{"compound": "MgZn3O4", "space_group": "P63mc, #186", "measured": "MgZn3O4 (alloy, P63mc): band gap = 3.83 eV (film, optical absorption)", "method": "HSE06", "calculated lowest direct bandgap [eV]": 3.20}
{"compound": "Ca3La7Ce3N13", "space_group": "Cm", "method": "HSE06", "calculated lowest direct bandgap [eV]": 1.49}
{"compound": "AgNO3", "space_group": "Pbca", "measured": "density = 4.352 g/cm³ (given as specific gravity)", "method": "HSE06+D3", "calculated lowest direct bandgap [eV]": 3.86, "volumetric mass density [g/cm3]": 4.34, "energy relative to the most stable decomposition products [meV per atom]": -84}
{"compound": "Na6ZnO4", "space_group": "P63mc, #186", "method": "HSE06", "calculated lowest direct bandgap [eV]": 3.18}
{"compound": "La2YGa3Al2O12", "space_group": "I41/acd", "method": "HSE06", "calculated lowest direct bandgap [eV]": 5.27, "calculated band gap including spin-orbit coupling [eV]": 5.26}
{"compound": "KUS3", "space_group": "Pnma, #62", "method": "HSE06", "calculated lowest direct bandgap [eV]": 2.13, "calculated band gap including spin-orbit coupling [eV]": 1.89}
{"compound": "CsAcS2", "space_group": "R-3m, #166", "method": "HSE06", "calculated lowest direct bandgap [eV]": 3.68, "calculated band gap including spin-orbit coupling [eV]": 3.50}
{"compound": "BaZn2O3", "space_group": "Immm, #71", "method": "HSE06", "calculated lowest direct bandgap [eV]": 3.68, "volumetric mass density [g/cm3]": 6.57, "energy relative to the most stable decomposition products [meV per atom]": 44}